Computed values

The neutral Oᵢ defect in rhombohedral Sr-Pt compound SrPt₃ (space group #166) (36 atoms/cell) was studied in HSE03, where its density of states within about 0.4 eV of the Fermi level equals 0.444 states/eV per atom.

Pt substituting for Ni in Ni2SiO4 (space group Fd-3m) (1 in 8) was studied in r²SCAN, where its substitution energy equals 4.37 eV.

Within r²SCAN, the (001) facet of monoclinic titanium chromium carbide (Ti₂Cr₂C₃) (space group #12) (film 9.6 angstroms in thickness) (remark: doubtful: the cells may be in different spin or electronic states, so their differences needn't come from the stated change) is found to have a net moment of 0.28 μB/atom.

Within HISS, the Al_Ge defect in tetragonal titanium rhodium zinc germanide (TiRh₄Zn₂Ge) (space group #123) (1-in-4 replacement) is found to have a density of states within about 0.4 eV of the Fermi level of 0.173 states/eV per atom.

Within PET-OMat-S (machine-learned potential), the Au_Ru defect (8-fold site) in monoclinic Y-Ru-Zn compound Y₃Ru₃Zn₈ (space group #12) (1-in-6 replacement) is found to have a substitution energy of -0.22 eV.

rhombohedral Ti-Ru compound Ti₄Ru (space group #166) was studied in vdW-DF (remark: doubtful: it includes the strain energy of another functional's geometry), where its energy of formation equals -0.33 eV/atom.

cubic Pd-In compound Pd₃In (space group #221) was studied in r²SCAN, where its density of states within about 0.4 eV of the Fermi level equals 0.722 states/eV per atom.

rhombohedral Ir-Co-Pt compound IrCo₂Pt (space group #166) was studied in HSE06, where its net moment equals 1.01 μB/atom.

Within PET-OMAD-S (machine-learned potential), monoclinic Hf-Ti-Rh-In compound HfTi₂Rh₄In (space group #12) (remark: doubtful: the cell and its end members may not have kept one structure) is found to have an energy of mixing from Hf3Rh4In and Ti3Rh4In in the R-3m structure of 11.77 meV/atom.

Within PBEsol, the As_N defect (site 4 of 5) in trigonal V₂Nb₄CN₅ (space group #156) (1-in-20 replacement) is found to have a density of states within about 0.4 eV of the Fermi level of 0.394 states/eV per atom.

tetragonal TaSiC₂ (space group #115) was studied in r²SCAN, where its density of states within about 0.4 eV of the Fermi level equals 0.254 states/eV per atom.

The As_Ge defect (next to 2 Ge and 2 Sn) in tetragonal SnGe₄C (space group #119) (1-in-20 replacement) was studied in WC, where its density of states within about 0.4 eV of the Fermi level equals 0.198 states/eV per atom.

cubic zirconium titanium nickel germanide (ZrTi₃Ni₄Ge₄) (space group #215) was studied in PBEsol, where its bulk modulus equals 158 GPa.

The neutral V_Nb defect in a sheet of NbSe₂I₂ (30 atoms/cell) was studied in SCAN+rVV10 (remark: doubtful), where its net spin moment of the cell equals 0.000 μB and its largest spin moment on one atom equals 0.000 μB.

Experimentally, GaFe3 (Pm-3m) has a volume of 12.45 Å³/atom (diffraction). Within PET-OMat-S (machine-learned potential), L12 GaFe₃ is found to have a volume of 12.2 Å³/atom.

The (010) surface of NiCu5 (space group Amm2) (3.8 Å film) was studied in PBEsol, where its net moment equals 0.06 μB/atom.

Within HSE06, the neutral V_Cl defect (site 2 of 2) in tetragonal silver copper thallium chloride (AgCuTl₂Cl₆) (space group #139) (30 atoms/cell) is found to have a density of states within about 0.4 eV of the Fermi level of 0.209 states/eV per atom.

monoclinic ordered ZnS₀.₅Se₀.₅ (space group #8) was studied in HSE06, where its theoretical widest gap near the Fermi level equals 2.746 eV and its theoretical gap between filled and empty levels equals 2.746 eV.

monoclinic yttrium indium oxide (Y₂In₄O₉) (space group #8) was studied in LDA (remark: doubtful: it includes the strain energy of another functional's geometry), where its energy of formation equals -2.59 eV/atom.

Within AM05, orthorhombic Ta₂HfSiGe (space group #26) (remark: doubtful: it includes the strain energy of another functional's geometry) is found to have an energy of mixing from HfTa2Si2 and HfTa2Ge2 in the P4/mbm structure of 1.024 meV/atom.

tetragonal Pt-Cu compound Pt₃Cu₂(110) (space group #83) (film 4.3 angstroms in thickness) was studied in r²SCAN, where its density of states within about 0.2 eV of the Fermi level equals 1.000 states/eV per atom.

Within HSE06, Ti4NbGa3 (space group I4/mcm) is found to have a theoretical band gap of 0.00 eV.

Within PET-OMat-S (machine-learned potential), triclinic Au-Cu-Sn compound AuCuSn₃(110) (space group #2) (film 7.6 angstroms in thickness) is found to have a surface energy of 0.46 J/m2.

The neutral Hᵢ defect in monoclinic CaSb₂O₄ (space group #12) (28 atoms/cell) was studied in r²SCAN (remark: doubtful), where its net spin moment of the cell equals 1 μB.

monoclinic niobium molybdenum arsenide (NbMoAs₄) (space group #10) was studied in PET-OMat-S (machine-learned potential), where its elastic Debye temperature equals 403.0 K.

Within r2SCAN+SOC, tetragonal Ti-Mo-Ru compound Ti₃MoRu₂ (space group #123) is found to have a density of states within about 0.2 eV of the Fermi level of 0.658 states/eV per atom.

Within rev-vdW-DF2, the Na_In defect in damiaoite (In₂Pt) (1-in-16 replacement) is found to have a density of states within about 0.4 eV of the Fermi level of 0.396 states/eV per atom.

hexagonal Ca-Ni-Ga compound CaNi₄Ga₆ (space group #187) was studied in r²SCAN, where its density equals 7.140 g/cm³, its mean distance to the nearest neighbour equals 2.490 Å, its lattice constant a equals 6.894 Å, its lattice constant c equals 3.917 Å and its mean distance from Ni to its 8 nearest neighbours equals 2.481 Å.

MnFeZnAl (space group Pmmm) was studied in PBEsol+SOC, where its density of states within about 0.4 eV of the Fermi level equals 0.646 states/eV per atom, its largest spin moment on one atom equals 2.752 μB and its largest orbital moment on one atom, in size equals 0.059 μB.

Within SevenNet-l3i5 (machine-learned potential), Al5N2PSb2 (space group Imm2) is found to have an energy of formation of -0.37 eV/atom.

Within HSE06, the (010) facet of monoclinic BaN₆ (barium azide) (space group #11) (film 4.3 angstroms in thickness) is found to have an electron affinity of 1.69 eV.

The neutral Sbᵢ defect in monoclinic barium indium antimonide (BaIn₄Sb₂) (space group #12) (28-atom supercell, elemental reference states) was studied in PET-OMAD-S (machine-learned potential), where its defect formation energy equals 0.52 eV.